{"formula": "Cu2ZnGeSe4", "sg": "Pmn21", "case": "on the lattice of Cu2ZnSiSe4", "xc": "r2SCAN", "mean nearest-neighbour distance [Å]": 2.376, "⟨dNN⟩ (Ge site, 4-fold coordination) [Å]": 2.384}
{"formula": "MgZn2SSe2", "sg": "Imm2, #44", "xc": "PBEsol", "ΔHf [eV atom⁻¹]": -0.90}
{"formula": "CaLa2RhO6", "sg": "R-3, #148", "case": "-2.25% (0001) biaxial strain", "xc": "r2SCAN", "spin polarisation in the vicinity of the Fermi level [%]": -99.54, "maximum atom-resolved spin moment [Bohr magnetons]": 0.569, "mean in-plane normal stress in the tension-positive convention [GPa]": -5.837}
{"formula": "Hf2NbSe3Te3", "sg": "P3m1, #156", "case": "+1% (0001) biaxial strain", "xc": "r2SCAN+rVV10", "unit-cell parameter a [Å]": 3.793, "lattice constant c [Å]": 19.55, "D_calc [g/cc]": 7.291, "mean nearest-neighbour distance [Å]": 2.746, "shortest Se–neighbor distance in the first coordination shell [Å]": 2.644, "longest Se–X distance (X = first-shell neighbor) [Å]": 2.677}
{"formula": "Al6MoO12", "sg": "R-3", "xc": "PBEsol", "theoretical smallest valence-to-conduction band gap at the same k-point [eV]": 2.542}
{"formula": "Al4N2AsSb", "sg": "P3m1", "xc": "PBEsol", "volume per atom [Å^3/atom]": 15.8}
{"formula": "AuNiS2", "sg": "C2/c", "xc": "r2SCAN", "volume per atom [Å^3/atom]": 17.2}
{"formula": "VW5Sn2", "sg": "P-4m2, #115", "xc": "revTPSS", "remark": "doubtful: it includes the strain energy of another functional's geometry", "ΔHf [eV atom⁻¹]": 0.17}
{"formula": "AgNi8In3", "sg": "R3m", "case": "at 2.5 GPa", "xc": "PET-OMAD-S (machine-learned potential)", "volume per atom [Å^3/atom]": 12.9}
{"formula": "Al2GaPAs2", "sg": "Imm2, #44", "case": "shear strain of +4.5% between the [100] and [001] directions", "xc": "PBEsol", "theoretical smallest valence-to-conduction band gap at the same k-point [eV]": 1.434}
{"formula": "RuAl2", "sg": "Fddd", "xc": "r2SCAN+SOC", "ΔHf [eV atom⁻¹]": -0.77}
{"formula": "V2RhPd", "sg": "P4/mmm", "xc": "PET-OMat-S (machine-learned potential)", "ΔHf [eV atom⁻¹]": -0.29}
{"formula": "sphalerite-type cadmium selenide", "case": "+1.6% (110) biaxial strain", "experimental value": "CdSe (F-43m): electron mass = 0.119 m_e (film, doped, 10.5 nm, 4.2 K, cyclotron resonance)", "xc": "HSE12s", "electron effective mass [m₀]": 0.12}
{"formula": "SrY2S4", "sg": "P2/m, #10", "xc": "PET-OMAD-S (machine-learned potential)", "volume per atom [Å^3/atom]": 26.2}
{"formula": "HfWSe4", "sg": "P2/m", "case": "+0.75% biaxial strain in the (001) plane", "xc": "r2SCAN+rVV10", "longest Hf–X distance (X = first-shell neighbor) [Å]": 2.648, "(001) out-of-plane strain [%]": -0.418}
{"formula": "Ga4Al3As7", "sg": "R3, #146", "xc": "SOGGA", "electron effective mass [m₀]": 0.07}
{"formula": "beta-cristobalite silica", "sg": "I-42d, #122", "case": "+1.2% (100) biaxial strain", "experimental value": "SiO2 (amorphous): electron mass = 0.5 m_e (film, tunnelling effective mass, thermally grown thin oxide, Fowler-Nordheim tunnelling)", "xc": "PBEsol", "electron effective mass [m₀]": 0.55}
{"formula": "GaAlP2", "sg": "C2/m", "xc": "PET-OMAD-S+D3(BJ) (machine-learned potential)", "volume per atom [Å^3/atom]": 19.9}
{"formula": "Rb2KNaCu2As2", "sg": "Pm, #6", "xc": "r2SCAN", "ΔHf [eV atom⁻¹]": -0.41}
{"formula": "TaMnNi6", "sg": "P4/mmm", "xc": "PBEsol", "second-order elastic constant C44 [GPa]": 143.8, "Poisson's ratio from the Hill-averaged bulk and shear moduli": 0.292, "longitudinal sound velocity vl (polycrystalline) [km/s]": 5.869, "transverse sound velocity vt of the polycrystalline aggregate [km/s]": 3.181, "θD^el [K]": 469.7}
{"formula": "BaCaSb", "sg": "P4/nmm, #129", "xc": "PBEsol+D3(BJ)", "ΔHf [eV atom⁻¹]": -0.92}
{"formula": "BeGa2Te4", "sg": "I-4, #82", "case": "+2% (001) biaxial strain", "xc": "GLLB-SC", "theoretical Eg [eV]": 1.62}
{"formula": "La2YIn3Se6", "sg": "C2/m", "xc": "PBEsol", "remark": "doubtful", "electron effective mass [m₀]": 0.69}
{"formula": "TiPt3S3Se5", "sg": "P3m1, #156", "xc": "r2SCAN+D3(BJ)", "frequency of the lowest Γ-point optical mode (negative values denote imaginary frequencies) [cm^-1]": 19.23}